Formula; Symmetry; experimental value; Theory; Remark; Highest optical phonon frequency at Γ [cm^-1]
stannite-type CZTSe; -; Cu2ZnSnSe4 (I-4): highest zone-centre phonon 236 cm⁻¹ (powder, Raman); optB88-vdW; without LO-TO splitting; 213
YAG (YAG); -; highest zone-centre phonon 857 cm⁻¹ (garnet, powder, 300 K, Raman spectroscopy); GGA-PBEsol; without LO-TO splitting; 847
C; Fd-3m; highest zone-centre phonon 1332 cm⁻¹ (diamond, single crystal, T2g, Raman); BEEF-vdW; without LO-TO splitting; 1299
CdO; Fm-3m; highest zone-centre phonon 262 cm⁻¹ (rocksalt, infrared measurements); revPBE+D3; without LO-TO splitting; 254